{"formula": "Cd2OS", "sg": "I-42d", "xc": "MS2", "remark": "doubtful: it includes the strain energy of another functional's geometry", "formation energy from the elements [eV atom⁻¹]": -0.80}
{"formula": "HfZrMo4O16", "sg": "C2", "xc": "HSE06", "formation energy from the elements [eV atom⁻¹]": -2.42}
{"formula": "Sn4PtS10", "sg": "C2/m", "case": "sheet, layer number N = 1", "xc": "r2SCAN+D3(BJ)", "formation energy from the elements [eV atom⁻¹]": -0.50}
{"formula": "Y6PdPtAg4", "sg": "I4/mmm", "xc": "r2SCAN", "formation energy from the elements [eV atom⁻¹]": -0.61}
{"formula": "ordered Ga0.6Al0.4P0.6Sb0.4", "sg": "R3m", "xc": "PBEsol", "formation energy from the elements [eV atom⁻¹]": -0.25}
{"formula": "hexagonal YInO3", "sg": "P63cm", "xc": "HSE06", "remark": "doubtful: it includes the strain energy of another functional's geometry", "formation energy from the elements [eV atom⁻¹]": -2.69}
{"formula": "ordered Ba1.5Sr0.5InGaO5", "sg": "P1", "xc": "rMS-RPBEl", "remark": "doubtful: it includes the strain energy of another functional's geometry", "formation energy from the elements [eV atom⁻¹]": -2.08}
{"formula": "AuAg4Al", "sg": "Cmmm", "xc": "LDA", "remark": "doubtful: it includes the strain energy of another functional's geometry", "formation energy from the elements [eV atom⁻¹]": -0.11}
{"formula": "Mg2Al3B10", "sg": "P6/mmm", "xc": "vdW-DF", "formation energy from the elements [eV atom⁻¹]": -0.14}
{"formula": "NaTlO2", "sg": "I41/amd", "xc": "LDA", "remark": "doubtful: it includes the strain energy of another functional's geometry", "formation energy from the elements [eV atom⁻¹]": -1.36}
{"formula": "BaO6Br2", "sg": "C2/c", "xc": "PBEsol", "formation energy from the elements [eV atom⁻¹]": -0.83, "expt.": "formation enthalpy = -752.7 kJ/mol (compiled standard thermochemical table)"}
{"formula": "TiV6Mo5", "sg": "Cmmm", "xc": "vdW-DF3-opt2", "remark": "doubtful: it includes the strain energy of another functional's geometry", "formation energy from the elements [eV atom⁻¹]": -0.10}
{"formula": "LiNi2Cu9", "sg": "P-3m1", "xc": "HSE06", "formation energy from the elements [eV atom⁻¹]": 0.02}
{"formula": "ordered WMo2Al0.5Ga0.5", "sg": "Pmmm", "xc": "HSE06", "formation energy from the elements [eV atom⁻¹]": -0.14}
{"formula": "SrLaPt2P2", "sg": "P-3m1", "xc": "r2SCAN", "formation energy from the elements [eV atom⁻¹]": -1.41}
{"formula": "ordered Cd0.75Zn0.25S0.75Te0.25", "sg": "Cm", "xc": "r2SCAN+SOC", "remark": "doubtful: it includes the strain energy of another functional's geometry", "formation energy from the elements [eV atom⁻¹]": -0.73}